Calculated properties

Q: What does DFT-PBE give for L12 LaPd3 in Pm-3m (-3% biaxial strain in the (001) plane) (remark: doubtful)?
A: The density of states N(E) averaged over approximately E_F ± 0.2 eV is 0.259 states/eV per atom.

Q: What does DFT (LDA) give for the cobalt germanide Co3Ge2 in No. 187 (uniaxial strain ∥ [0001]: -0.75%)?
A: The density of states N(E) averaged over approximately E_F ± 0.2 eV is 1.029 states/eV per atom, the near-E_F spin polarization is -31.93 % and the largest atomic spin magnetic moment is 0.634 μ_B.

Task: estimate the DFT-PBE result for intermetallic HfOs in No. 221.
Answer: density of states N(E) averaged over approximately E_F ± 0.2 eV 0.178 states/eV per atom, ħω_p (directional average) 4.528 eV and ⟨ρλ⟩ (orientational average) 22.30 10⁻¹⁶ Ω m²

Q: What does DFT (LDA) give for intermetallic Pt2AgCu5 in No. 65 ((010) biaxial strain, ε = +1.5%) (remark: doubtful)?
A: The density of states N(E) averaged over approximately E_F ± 0.2 eV is 0.373 states/eV per atom.

Task: estimate the r²SCAN+D3(BJ)-ATM result for ScB3N4 in Imm2.
Answer: density of states N(E) averaged over approximately E_F ± 0.2 eV 0.146 states/eV per atom

Task: estimate the DFT-PBEsol result for AuAg3In in R3m (-1.5% biaxial strain in the (0001) plane) (remark: doubtful).
Answer: density of states N(E) averaged over approximately E_F ± 0.2 eV 0.322 states/eV per atom and elastic strain energy 3.279 meV atom⁻¹

Q: What does DFT-PBEsol give for the molybdenum cobalt germanide MoCoGe in No. 189 (keeping the TiCoGe lattice)?
A: The density of states N(E) averaged over approximately E_F ± 0.2 eV is 1.130 states/eV per atom, the near-E_F spin polarization is -15.36 % and the largest atomic spin magnetic moment is 0.684 μ_B.

Task: estimate the DFT-PBEsol result for the gadolinium iridium silicide GdIrSi3 in No. 107.
Answer: density of states N(E) averaged over approximately E_F ± 0.2 eV 0.314 states/eV per atom, near-E_F spin polarization -13.45 % and largest atomic spin magnetic moment 6.736 μ_B

Task: estimate the optB86b-vdW result for the indium lithium selenide InLiSe in No. 123 (remark: doubtful).
Answer: density of states N(E) averaged over approximately E_F ± 0.2 eV 0.360 states/eV per atom and avg. Fermi velocity v_F 6.849 10⁵ m/s

Task: estimate the DFT-PBEsol result for HfMo in Pm-3m (on the lattice of TiMo).
Answer: density of states N(E) averaged over approximately E_F ± 0.2 eV 1.360 states/eV per atom and avg. Fermi velocity v_F 5.342 10⁵ m/s

Task: estimate the DFT-PBEsol result for B2 VMn.
Answer: density of states N(E) averaged over approximately E_F ± 0.2 eV 0.351 states/eV per atom, avg. Fermi velocity v_F 5.314 10⁵ m/s, G_VRH 127.9 GPa, Young's modulus (Voigt–Reuss–Hill average) 330.6 GPa, elastic constant C11 532.9 GPa and elastic constant C12 131.9 GPa

Task: estimate the DFT (LDA) result for the vanadium ruthenium oxide VRuO4 in No. 65.
Answer: density of states N(E) averaged over approximately E_F ± 0.2 eV 0.560 states/eV per atom

Q: What does DFT-PBE give for PtNiSi in P63/mmc?
A: The density of states N(E) averaged over approximately E_F ± 0.2 eV is 0.561 states/eV per atom.

Q: What does DFT (LDA) give for Si5Ge2Sn3 in No. 160 (under 6 GPa)?
A: The density of states N(E) averaged over approximately E_F ± 0.2 eV is 0.117 states/eV per atom.

Q: What does DFT-PBEsol give for intermetallic NiCu3 in No. 187?
A: The density of states N(E) averaged over approximately E_F ± 0.2 eV is 0.506 states/eV per atom and the avg. Fermi velocity v_F is 5.477 10⁵ m/s.

Q: What does DFT-PBEsol give for AlB2-type zirconium diboride in No. 191 (-3.6% biaxial strain in (0001), no Poisson relaxation)?
A: The density of states N(E) averaged over approximately E_F ± 0.2 eV is 0.093 states/eV per atom.

Q: What does DFT-r2SCAN give for Pb2Si in Imm2 (-0.75% uniaxial strain along [100])?
A: The density of states N(E) averaged over approximately E_F ± 0.2 eV is 0.168 states/eV per atom, the elastic strain energy is 0.335 meV atom⁻¹ and the σ_uniaxial (tensile > 0) is -0.301 GPa.

Q: What does DFT-PBE give for Au3In3N2As2 in No. 99?
A: The density of states N(E) averaged over approximately E_F ± 0.2 eV is 0.407 states/eV per atom.

Task: estimate the DFT-PBEsol result for the lanthanum iron aluminum oxide La2FeAlO6 in No. 148 (+3% biaxial strain in (0001), no Poisson relaxation).
Answer: density of states N(E) averaged over approximately E_F ± 0.2 eV 0.778 states/eV per atom, near-E_F spin polarization -37.09 % and average in-plane normal stress (+ tensile, − compressive) 8.360 GPa

Q: What does PBEsol+U give for La2TiCoO6 in Fm-3m?
A: The density of states N(E) averaged over approximately E_F ± 0.2 eV is 0.467 states/eV per atom, the near-E_F spin polarization is -100 % and the largest atomic spin magnetic moment is 2.701 μ_B.
Experimentally, La2TiCoO6 (P21/c) has an ordered moment of 2.88 μB (for Co, 1.5 K, neutron powder diffraction).

Task: estimate the SCAN result for intermetallic PtNiCuAl in No. 99.
Answer: density of states N(E) averaged over approximately E_F ± 0.2 eV 0.464 states/eV per atom and avg. Fermi velocity v_F 4.640 10⁵ m/s

Q: What does DFT-r2SCAN give for SrFeNO2 in P4/mmm?
A: The density of states N(E) averaged over approximately E_F ± 0.2 eV is 0.406 states/eV per atom, the near-E_F spin polarization is 40.01 % and the largest atomic spin magnetic moment is 2.682 μ_B.

Q: What does optB86b-vdW give for zirconium nitride in No. 194 (P63/mmc starting geometry)?
A: The density of states N(E) averaged over approximately E_F ± 0.2 eV is 0.273 states/eV per atom and the relative energy (rocksalt phase = 0) is 47.51 meV atom⁻¹.

Task: estimate the DFT-PBEsol result for intermetallic RuIr in No. 187 ((0001) biaxial strain, ε = -2%).
Answer: density of states N(E) averaged over approximately E_F ± 0.2 eV 0.872 states/eV per atom, avg. Fermi velocity v_F 5.808 10⁵ m/s, elastic strain energy 29.11 meV atom⁻¹ and average in-plane normal stress (+ tensile, − compressive) -17.59 GPa

Task: estimate the DFT-PBE result for intermetallic Fe4CoPtNi2 in No. 99.
Answer: density of states N(E) averaged over approximately E_F ± 0.2 eV 1.126 states/eV per atom, near-E_F spin polarization -74.71 % and largest atomic spin magnetic moment 2.881 μ_B

Task: estimate the DFT-PBEsol result for gamma titanium aluminide.
Answer: density of states N(E) averaged over approximately E_F ± 0.2 eV 0.897 states/eV per atom, avg. Fermi velocity v_F 3.747 10⁵ m/s and relative total energy (P-6m2 phase taken as zero) -157.8 meV atom⁻¹

Q: What does LAK give for θ-dinickel silicide (under 10 GPa)?
A: The density of states N(E) averaged over approximately E_F ± 0.2 eV is 0.527 states/eV per atom.

Task: estimate the DFT-r2SCAN result for hcp Pd in P63/mmc.
Answer: density of states N(E) averaged over approximately E_F ± 0.2 eV 2.237 states/eV per atom and avg. Fermi velocity v_F 2.545 10⁵ m/s

Q: What does optB88-vdW give for the strontium titanium ruthenium oxide Sr2TiRuO6 in No. 123 (+3% biaxial strain in (001), no Poisson relaxation)?
A: The density of states N(E) averaged over approximately E_F ± 0.2 eV is 0.383 states/eV per atom, the elastic strain energy is 26.19 meV atom⁻¹ and the average in-plane normal stress (+ tensile, − compressive) is 10.62 GPa.

Task: estimate the DFT-PBE result for intermetallic TaWCo6 in No. 187 (uniaxial strain ∥ [11-20]: +2.4%).
Answer: density of states N(E) averaged over approximately E_F ± 0.2 eV 0.964 states/eV per atom

Task: estimate the AM05 result for PtTl4 in Im-3m (at 2 GPa).
Answer: density of states N(E) averaged over approximately E_F ± 0.2 eV 0.576 states/eV per atom

Q: What does DFT-PBEsol give for L12 Ni3Pd (ferromagnetically ordered)?
A: The density of states N(E) averaged over approximately E_F ± 0.2 eV is 1.613 states/eV per atom, the near-E_F spin polarization is -80.34 % and the largest atomic spin magnetic moment is 0.765 μ_B.